Q: What does DFT (r2SCAN) give for Al$_{3}$PAs$_{2}$ (P3m1, no. 156) (remark: doubtful: it includes the strain energy of another functional's geometry)?
A: The formation enthalpy is -0.7 eV per atom.

Task: estimate the SevenNet-l3i5 (machine-learned potential) result for 4H-SiC.
Answer: relative energy E$_{rel}$ (reference: R3m structure) 1.28 meV per atom

Q: What does DFT (PBE) give for the strontium nickel oxide SrNiO$_{2}$ (Pnma, no. 62)?
A: The magnetic moment per atom is 0.3 μ_B/atom.

Q: What does PBE+D3(BJ) give for InGaS2 (R3m)?
A: The atomic volume is 24 Å3/atom.

Task: estimate the DFT (r2SCAN) result for chalcopyrite ZnSnAs$_{2}$.
Answer: atomic volume 25 Å3/atom
Experiment gives ZnSnAs2 (I-42d) a volume of 25.04 Å³/atom (diffraction).

Q: What does SevenNet-l3i5+D3(BJ) (machine-learned potential) give for ordered Mg$_{0.8}$Zn$_{0.2}$O (R$\bar{3}$m, no. 166) (+3% biaxial strain in the (10-10) plane)?
A: The strain energy E$_{s}$ is 15.89 meV per atom and the mean in-plane stress (negative in compression) is 8.619 GPa.

Q: What does PW91 give for the lead copper telluride PbCuTe$_{2}$ (P4/mmm, no. 123)?
A: The mean density of states in a window of roughly ±0.2 eV centred on E$_{F}$ is 0.661 states/eV per atom.

Task: estimate the PW91 result for Ga$_{6}$P$_{5}$As (P3m1, no. 156) (remark: doubtful: it includes the strain energy of another functional's geometry).
Answer: formation enthalpy -0.4 eV per atom